TiAg4 (space group I4/m)
functional: PBEsol
average volume per atom: 16 Å^3/atom

Ra$_2$ScSbO$_6$ (space group Fm-3m)
functional: LDA
computed bandgap energy: 3.3 eV

(1 0 1)-oriented FeBi$_2$ surface (space group I4/mcm), slab thickness = 10.9 Å
functional: HSE06
work function Φ: 4.0 eV

BaPtPdIn2 (space group P4/nmm), (100) surface, 4.7 Å film
functional: MS0
remark: doubtful: it includes the strain energy of another functional's geometry
surface formation energy: 0.7 J/m^2

Hf2Mo3Cr (space group R-3m), Cu substituting for Cr, 1 in 4
functional: vdW-DF2
DOS within ~0.4 eV of E$_F$: 0.799 states/eV per atom

beta-TeO$_3$, lutetium substitutional on tellurium (Lu$_{Te}$), 12.5% Lu doping
functional: r2SCAN
computed largest eigenvalue gap in the neighborhood of the Fermi level: 1.599 eV
computed energy gap between occupied and unoccupied states: 0.000 eV
expt.: undoped TeO3 (R-3c): optical gap 3.1 eV (at an unstated temperature, by diffuse reflectance)

Ba$_2$CuAgF$_{12}$ (space group C2/m)
functional: SG4
average volume per atom: 14 Å^3/atom

BaCuSbTe$_3$ (space group P2$_1$/m)
functional: PBEsol
shear modulus (VRH average): 19.66 GPa
Hill-averaged Young's modulus: 49.50 GPa
ν$_{VRH}$: 0.259
isotropic aggregate V$_P$: 3.121 km s⁻¹
polycrystalline transverse sound velocity: 1.781 km s⁻¹